Within DFT (LDA), Sn3SSe2 (Immm) is found to have an average volume per atom of 24.8 Å3/atom.

Within DFT-r2SCAN, GeSi3 (Pmc2_1) (+2.25% shear strain between [001] and [100]) (remark: without LO-TO splitting) is found to have a highest Γ-point phonon frequency of 496 cm-1. In experiments on Si0.75Ge0.25 (diamond-type random alloy, Fd-3m), the highest zone-centre phonon is 502 cm⁻¹ (film, 300 K, Raman scattering).

Within DFT-PBE, BaSrZr2S6 (P-6m2) (at 4 GPa) is found to have a volume change of -7.613 %.

wurtzite SiGe (+3% biaxial strain in the (0001) plane) was studied in revPBE, where its computed VBM–CBM gap equals 0.00 eV. In experiments on Si0.5Ge0.5 (alloy, amorphous), the optical gap is 1.45 eV (film, hydrogenated a-Si,Ge:H, about 50 at.% Ge, glow discharge, Tauc plot).

Within PBE+D3(BJ), AuSbPI (Pmc21) (at 2 GPa) is found to have a unit-cell edge length a of 4.093 Å, a b-axis length of 5.063 Å, a c-axis length of 9.123 Å, a density ρ of 8.372 g/cm^3, an average nearest-neighbor distance of 2.641 Å and a shortest Au–neighbor distance in the first coordination shell of 2.482 Å.

GaAl2P2As (Cm) was studied in DFT-PBE, where its unit-cell edge length a equals 20.46 Å, its b-axis length equals 3.938 Å, its c-axis length equals 6.472 Å, its density ρ equals 3.319 g/cm^3, its average nearest-neighbor distance equals 2.397 Å and its β (conventional cell) equals 90.04 degrees.

WMoSe4 (P-3m1) (+1.5% biaxial strain in the (0001) plane) was studied in PBE+D3(BJ), where its energy relative to the unstrained structure equals 5.907 meV/atom and its mean in-plane stress (negative in compression) equals 3.220 GPa.

Within PBE+D3(BJ), Ga2TeSe (P-6m2) (at 4 GPa) (remark: without LO-TO splitting) is found to have a highest Γ-point phonon frequency of 313 cm-1.

cubic PdSe2 (started as Pbca) was studied in DFT (LDA), where its density of electronic states g(E) within roughly 0.4 eV on either side of the Fermi level equals 0.557 states/eV per atom.

Nd2Co2In (Pbam) was studied in DFT-PBE, where its unit-cell edge length a equals 7.279 Å, its b-axis length equals 7.331 Å and its c-axis length equals 4.074 Å.

Within DFT (LDA), YBaCuFeO5 (P4mm) (+1.5% uniaxial strain along [001]) is found to have a spin polarization ratio near the Fermi energy of -24.98 %, a largest single-site spin moment (m_max) of 3.170 μ_B, an energy relative to the unstrained structure of 0.742 meV/atom and a tension-positive uniaxial stress of 1.617 GPa.

Within DFT-PBEsol, Zn2SSe (P3m1) (+1% biaxial strain in the (0001) plane) is found to have an effective mass of electrons of 0.13 m_0.